Simulation summary

Q: What does r2SCAN+rVV10 give for FrMnBr$_2$Cl in Cmcm (remark: not the ground state)?
A: The volume is 31 Å³ per atom.

Q: What does r²SCAN give for LuSbO$_4$ in I4$_1$/a?
A: The volume is 12 Å³ per atom.

Q: What does SCAN+rVV10 give for tantalum trialuminide in Pm$\bar{3}$m?
A: The volume is 15 Å³ per atom.
Experimentally, TaAl3 (I4/mmm) has a volume of 15.75 Å³/atom (293 K, diffraction).

Q: What does r2SCAN+SOC give for In$_3$AlAsSb$_3$ in Amm2?
A: The volume is 32 Å³ per atom.

Task: estimate the GGA-PBEsol result for TiNb2Ni3 in P4/mmm.
Answer: volume 13 Å³ per atom

Q: What does PET-MAD-S 1.6 (machine-learned potential) give for Ti$_2$Rh$_2$Co$_3$Ni in Fmmm (-1.2% uniaxial strain along [001])?
A: The volume is 12 Å³ per atom.

Q: What does PET-OMat-S (machine-learned potential) give for SiSn in Pnnm?
A: The volume is 28 Å³ per atom.

Q: What does HSE give for SrAg2SiSSe3 in P1?
A: The volume is 25 Å³ per atom.

Task: estimate the vdW-DF3-opt1 result for LiGaSTe in Cc.
Answer: volume 24 Å³ per atom

Q: What does GGA-PBEsol give for BaAs$_2$Bi in C2/m?
A: The volume is 30 Å³ per atom.

Q: What does PET-MAD-S 1.6 (machine-learned potential) give for Ni$_2$PdS$_4$ in Cmmm?
A: The volume is 16 Å³ per atom.

Task: estimate the r²SCAN result for HgGaAlTe$_3$Se in P1.
Answer: volume 31 Å³ per atom

Task: estimate the GGA-PBEsol result for HfNb$_2$V$_3$N$_6$ in P312.
Answer: volume 10 Å³ per atom

Q: What does HSE give for MnFe2Al3 in P4/mmm (at 12 GPa)?
A: The volume is 12 Å³ per atom.

Task: estimate the optB88-vdW result for CsLuSeTe in R3m.
Answer: volume 34 Å³ per atom

Q: What does optB88-vdW give for Y$_2$CoZnC in P4/mmm?
A: The volume is 18 Å³ per atom.